Computed values

With PET-OMAD-S (machine-learned potential), we obtain for Al<sub>3</sub>Ti<sub>2</sub>C<sub>4</sub> [P6<sub>3</sub>/mmc, hexagonal] a shear modulus (Hill average) of 141.2 GPa, a Young's modulus (Hill average) of 342.1 GPa, an elastic constant C11 of 398.0 GPa, an elastic constant C12 of 155.2 GPa, an elastic constant C13 of 85.66 GPa and an elastic constant C33 of 345.2 GPa.
With PET-OMat-S (machine-learned potential), we obtain for VTi<sub>2</sub>HfO<sub>8</sub> [Cmmm, orthorhombic] (under biaxial strain of +0.8% in the (010) plane) an energy relative to the unstrained cell of 2.476 meV/atom and a mean in-plane stress, positive in tension of 4.346 GPa.
With r²SCANh, we obtain for ordered Sc<sub>0.5</sub>Al<sub>0.5</sub>N [P4/mmm, tetragonal] a calculated band gap of 1.81 eV.
Calculations on BST50 [Pmm2, orthorhombic] with PBE yield a mean electron mass of 0.60 electron masses.
With r2SCAN, we obtain for NbAg<sub>3</sub>S<sub>4</sub> [P-43m, cubic] a calculated smallest direct gap of 2.194 eV.
With r2SCAN, we obtain for YFe4Al8 [I4/mmm] a net moment of 0.51 μB per atom.
Calculations on MnCoFe6 [Pmm2] with MEAM (force field) yield a volume of 11.8 Å³ per atom.
With PBE, we obtain for Ti2NbHfO8 [#47] (+1% biaxial strain in the (100) plane) a calculated band gap of 0.00 eV.
With PBE, we obtain for ZnHgMgTe<sub>3</sub> [P3m1, trigonal] a density of 5.538 g/cm³, a mean distance to the nearest neighbour of 2.766 Å, a lattice constant a of 4.559 Å, a lattice constant c of 11.21 Å and a mean distance from the Mg site to its 4 nearest neighbours of 2.804 Å.
With PBEsol, we obtain for Nb<sub>3</sub>Hf<sub>5</sub>C<sub>8</sub> [P4/mmm, tetragonal] (P4/mmm site ordering, fraction of unlike pairs = 17%) a density of states within about 0.4 eV of the Fermi level of 0.248 states/eV per atom.
Calculations on Al<sub>3</sub>NiTi<sub>2</sub> [Pmm2, orthorhombic] with MACE-MPA-0 (machine-learned potential) yield a volume of 14.9 Å³ per atom.
With GFN1-xTB (tight binding), we obtain for V<sub>2</sub>CN [P4/mmm, tetragonal] (under biaxial strain of -0.8% in the (110) plane) a volume of 8.4 Å³ per atom.
With r²SCAN+rVV10, we obtain for Y6ScInN8 [C2/m] a mean electron mass of 0.29 electron masses.
With PBEsol, we obtain for SnCd<sub>3</sub>Te<sub>4</sub> [R3m, rhombohedral] (fixed SnGe<sub>3</sub>Te<sub>4</sub> cell) (remark: without LO-TO splitting) a top optical phonon of 126 cm⁻¹.
Experimentally, PbGeO3 (R-3) has a volume of 17.08 Å³/atom (293 K, diffraction). Calculations on lead metagermanate [R32, rhombohedral] with MACE-MPA-0+D3(BJ) (machine-learned potential) yield a volume of 13.1 Å³ per atom.
Calculations on GeSiO4 [Ima2] (on the lattice of SnSiO4) with PBEsol yield a mean distance to the nearest neighbour of 1.705 Å and a mean distance from the Ge site to its 4 nearest neighbours of 1.782 Å.
Experimentally, Nb2O5 (monoclinic) has a formation enthalpy of -1897 kJ/mol (298 K). Calculations on niobium(V) oxide [P2<sub>1</sub>/m, monoclinic] with PBE+D2 (remark: doubtful: it includes the strain energy of another functional's geometry) yield an energy of formation of -2.64 eV per atom.
With PBE, we obtain for SnGeSiS<sub>6</sub> [P2, monoclinic] a volume of 31.3 Å³ per atom.
With LDA, we obtain for ordered Sc<sub>0.75</sub>Al<sub>0.25</sub>N [Pm-3m, cubic] a shear modulus (Hill average) of 177.1 GPa, a Young's modulus (Hill average) of 422.3 GPa, an elastic constant C11 of 441.3 GPa, an elastic constant C12 of 122.4 GPa and an elastic constant C44 of 190.0 GPa.
Calculations on Sn<sub>2</sub>Ni<sub>2</sub>ZrHf [R3m, rhombohedral] with PBE yield a mean electron mass of 0.50 electron masses.
When unstrained ReSSe (alloy, P-1) is measured, the optical gap is 1.39 eV (exciton peak in optical absorption). With rev-vdW-DF2, we obtain for ReSSe [P-3m1, trigonal] (fixed NbSSe cell) a calculated band gap of 0.00 eV.
Calculations on In<sub>3</sub>P<sub>2</sub>As [Cc, monoclinic] with PBEsol yield a shortest distance from In to its first shell of neighbours of 2.542 Å and a longest distance from In to its first shell of neighbours of 2.627 Å.
Calculations on Al4ZrC4 [P-3m1] (+2% uniaxial strain along [1-100]) with r²SCAN+SOC yield a calculated band gap of 0.00 eV.
Calculations on CrNaRb<sub>2</sub>F<sub>6</sub> [Fm-3m, cubic] with PBE yield a shear modulus (Hill average) of 23.12 GPa, a Young's modulus (Hill average) of 58.10 GPa, an elastic constant C11 of 70.26 GPa, an elastic constant C12 of 24.54 GPa, an elastic constant C44 of 23.29 GPa and a largest spin moment on one atom of 2.805 μB.